{"compound": "GdCaB8", "space_group": "Cmmm, no. 65", "method": "r2SCAN", "shear modulus G [GPa]": 140, "Young's modulus E [GPa]": 327}
{"compound": "MnK2Cl6", "space_group": "Fm-3m, no. 225", "method": "r2SCAN+U+rVV10", "shear modulus G [GPa]": 12, "Young's modulus E [GPa]": 30}
{"compound": "InRbTe2", "space_group": "I4/mcm, no. 140", "method": "r2SCAN+rVV10", "shear modulus G [GPa]": 13, "Young's modulus E [GPa]": 33}
{"compound": "MoAlB MAB phase", "space_group": "Cmcm", "method": "PBE", "shear modulus G [GPa]": 141, "Young's modulus E [GPa]": 346, "measured": "shear modulus 151.2 GPa (layered orthorhombic MoAlB, ceramic, 300 K, resonant ultrasound spectroscopy), Young's modulus 372.9 GPa (layered orthorhombic MoAlB, ceramic, 300 K, resonant ultrasound spectroscopy)"}
{"compound": "WReOs2B2", "space_group": "P3m1", "method": "r2SCAN", "shear modulus G [GPa]": 199, "Young's modulus E [GPa]": 505}
{"compound": "InGd3", "space_group": "Pm-3m, no. 221", "method": "r2SCAN", "shear modulus G [GPa]": 32, "Young's modulus E [GPa]": 79}
{"compound": "BiGa3Ni2", "space_group": "P-3m1, no. 164", "system": "no spin", "method": "r2SCAN", "shear modulus G [GPa]": 26, "Young's modulus E [GPa]": 68}
{"compound": "Gd6Ag2Au", "space_group": "P-62m", "method": "r2SCAN", "shear modulus G [GPa]": 22, "Young's modulus E [GPa]": 59}
{"compound": "CaLiSb", "space_group": "P-62m, no. 189", "method": "r2SCAN", "shear modulus G [GPa]": 32, "Young's modulus E [GPa]": 74}
{"compound": "MoVTi2C4", "space_group": "I4/mmm, no. 139", "method": "r2SCAN", "shear modulus G [GPa]": 215, "Young's modulus E [GPa]": 521}
{"compound": "RuMo2H2", "space_group": "P3m1, no. 156", "method": "r2SCAN", "shear modulus G [GPa]": 150, "Young's modulus E [GPa]": 383}
{"compound": "UBi2O6", "space_group": "P-3m1, no. 164", "method": "r2SCAN+rVV10", "shear modulus G [GPa]": 43, "Young's modulus E [GPa]": 119}
{"compound": "Cd2PtSr", "space_group": "Cmcm, no. 63", "method": "r2SCAN", "shear modulus G [GPa]": 22, "Young's modulus E [GPa]": 59}
{"compound": "Sc3CNF2", "space_group": "P21/m", "method": "r2SCAN+rVV10", "shear modulus G [GPa]": 78, "Young's modulus E [GPa]": 185}
{"compound": "half-Heusler ZnLiP", "method": "r2SCAN", "shear modulus G [GPa]": 57, "Young's modulus E [GPa]": 135}
{"compound": "SnLuCsS4", "space_group": "P21, no. 4", "method": "r2SCAN+rVV10", "shear modulus G [GPa]": 13, "Young's modulus E [GPa]": 34}